Sn2Sb2Se5 (P-3m1) was studied in HSE06 hybrid DFT, where its calculated Eg^dir equals 0.56 eV.
Within HSE06 hybrid DFT, Lu2PtO2 (P-3m1, #164) is found to have a calculated Eg^dir of 0.61 eV.
Pb7Sb2F20 (C2/m, #12) was studied in r²SCAN+rVV10, where its rigidity modulus equals 22 GPa and its Young modulus equals 60 GPa.
InSiS3 (P-31m, #162) was studied in r²SCAN+rVV10, where its bulk modulus equals 36 GPa.
CsAu9Ga16 (P4/mmm, #123) was studied in r²SCAN+rVV10, where its calculated density equals 9.59 g/cm3, its signed distance to the hull of all other phases (positive above) equals 31 meV per atom, its cohesion energy equals 3.42 eV/atom and its electronic density of states at the Fermi level N(EF) equals 0.31 per eV per atom.
Within r²SCAN, for the best-conducting or the mean polarisation, Ho3Sc2Al4 (P63/mcm, #193) (remark: above a zero of ε1 at 2.37 eV that is too damped to count) is found to have a lowest plasmon energy (best-conducting or mean polarization) of 14.08 eV.
Within r²SCAN+DMFT at 600 K with no U on the anions, paramagnetic, from the conductivity under 0.5 eV, TiNbO4 (I41md, #109) (double counting: following, bands: r2scan, kelvin: 600, wavelength: 5000) is found to have a plasma energy ħω_p from σ1(ω) below 0.5 eV in dynamical mean-field theory of 3.17 eV.
Within GGA-PBEsol, LiCu2Si (Fm-3m, #225) is found to have an atomic volume of 11.4 Å³ per atom. Experiment gives it a volume of 12.04 Å³/atom (diffraction).
(NH4)4NbW4O15 (P-4, #81) was studied in r2SCAN meta-GGA, where its lowest plasma energy ħω_p over all polarisations equals 3.56 eV, its intermediate principal plasma energy normalized to the largest equals 0.78, its planar-surface αs equals 48 %, its visible light transmission (VLT) at 10 nm film thickness equals 96 %, its localized surface plasmon resonance quality factor −ε1/ε2 at 633 nm equals 0.48 and its spectral reflectance at 633 nm equals 34 %.
Mg7NiO8 (P4/mmm, #123) was studied in r²SCAN+U, where its enthalpy of formation equals -2.83 eV/atom.
Tc2N (P63/mmc, #194) was studied in time-dependent r²SCAN, where its main peak position of the TDDFT energy-loss function equals 30.0 eV.
Within r²SCAN+rVV10, NaBi3Se5 (C2/m, #12) is found to have a bulk modulus of 38 GPa.
orthorhombic SnSe (Pnma, #62) was studied in Boltzmann equation in r²SCAN+rVV10, where its ratio of coherence conductivity κc to total lattice thermal conductivity κL at room temperature (BTE with the r2SCAN functional) equals 4.09 %, its κ_lat anisotropy (most conductive over least conductive direction) at room temperature in r2SCAN with a dispersion correction equals 3.1, its lowest directional κL at room temperature (r2SCAN, phonon BTE) equals 0.94 W/mK, its mean fractional phonon linewidth ⟨Γ/ω⟩ at room temperature from vdW-corrected r²SCAN equals 1.8 % and its Tr(κL)/3 at room temperature from DFT (r2SCAN) and the Boltzmann transport equation equals 1.75 W/mK. In experiments on SnSe (Pnma), the thermal conductivity is 0.74 W/(m K) (polycrystal, 95% dense, 300 K, less the electrons' part, laser flash).
Within r2SCAN meta-GGA, the (112) surface of BaPd2Al2 (P4/nmm) is found to have an E_vac − EF of 3.01 eV.
Within r2SCAN meta-GGA, LiHoMgWN4 (I-4, #82) is found to have a bulk modulus of 93 GPa.
Within GGA-PBEsol, the (201) surface of Li3NiIr5Zn (Cm) (no spin) is found to have a surface energy σ of 1.71 J/m^2.
Ag4NiCo2MnO8 (P2/m, #10) was studied in r²SCAN+U, where its enthalpy of formation equals -1.04 eV/atom.
KNbS2 (P63/mmc, #194) was studied in r2SCAN meta-GGA, where its bulk modulus equals 78 GPa.
Within HSE06 hybrid DFT, CdHfF6 (Fm-3m, #225) is found to have a calculated Eg^dir of 8.44 eV and a bandgap calculated with spin–orbit coupling (SOC) of 7.94 eV.
Within r²SCAN with the gap of HSE06, with independent particles, Sr2In3GaAs4 (P3m1) is found to have an extinction coefficient κ of the film at a wavelength of 365 nm of 2.53 and a refractive index n of the film at 365 nm of 3.97.
HgGaAlSiAs4 (P-421m, #113) was studied in Boltzmann equation in r²SCAN+rVV10, where its ratio of coherence conductivity κc to total lattice thermal conductivity κL at room temperature (BTE with the r2SCAN functional) equals 1.96 %, its max-to-min anisotropy ratio of the phonon thermal conductivity at room temperature from r²SCAN BTE calculations equals 1.30, its lowest directional κL at room temperature (r2SCAN, phonon BTE) equals 5.26 W/mK, its average phonon linewidth-to-frequency ratio at room temperature from the Boltzmann transport equation with r2SCAN equals 0.91 %, its Tr(κL)/3 at room temperature from DFT (r2SCAN) and the Boltzmann transport equation equals 6.31 W/mK and its orientationally averaged lattice contribution to the thermal conductivity for a crystallite size of 50 nm at room temperature (vdW-corrected r2SCAN) equals 2.6 W/mK.
Within r2SCAN meta-GGA, Bi4Nb20O13 (P4/mmm, #123) is found to have a calculated density of 8.61 g/cm3, a signed distance to the hull of all other phases (positive above) of 76 meV per atom, a cohesion energy of 6.22 eV/atom and an electronic density of states at the Fermi level N(EF) of 0.39 per eV per atom.
Cu3Ti2O6 (C2/m, #12) was studied in r²SCAN+U (remark: the magnetic order is undecided), where its largest atomic magnetic moment equals 0.69 Bohr magnetons, its saturation magnetic polarisation Js equals 0.00 T and its min(E_non-FM) − EFM equals -0.3 meV per magnetic atom.
Within r²SCAN+rVV10, Mg3W3Si4O10S6F2 (P-1, #2) is found to have an enthalpy of formation of -2.47 eV/atom.
The (2-1-12) surface of CaSiTeO6 (P312) was studied in r2SCAN meta-GGA, where its surface energy σ equals 1.19 J/m^2.
Within PBEsol, with HSE06's band energies, BaSrB4C4 (I422) (carriers: electrons) is found to have a μn from full matrix elements, maximum over axes of 130 cm²/(V s), a μn in the basal plane of a hexagonal, trigonal or tetragonal structure of 130 cm²/(V s), an electron mobility along the c axis of a tetragonal, trigonal or hexagonal crystal of 41 cm²/(V s), an electron mobility weighted by the density-of-states effective mass to the power 3/2 of 130 cm²/(V s), a momentum relaxation time τm of electrons of 42 fs and a thermopower magnitude at an electron density of 10¹⁸ cm⁻³ from the same model of 470 μV/K.
Within r²SCAN+rVV10, Ca2CdBi2 (Cmc21, #36) is found to have an atomic volume of 30.7 Å³ per atom.
NiAs-type ScTe (P63/mmc) was studied in r2SCAN meta-GGA, where its enthalpy of formation equals -1.34 eV/atom.
CuMnO3 (P-1, #2) was studied in r²SCAN+U, where its net magnetic moment μ equals 0.40 μB/atom.
PdCu2Te (I4/mmm, #139) was studied in r2SCAN meta-GGA, where its r2SCAN resistivity of a square wire of width 8 nm at room temperature equals 35.4 uOhm cm.
Sc6Ti2O13 (Amm2) was studied in DD-r²SCANH, where its calculated VBM–CBM gap equals 6.06 eV.
CsKSb (P63/mmc, #194) was studied in r²SCAN+rVV10, where its enthalpy of formation equals -0.58 eV/atom.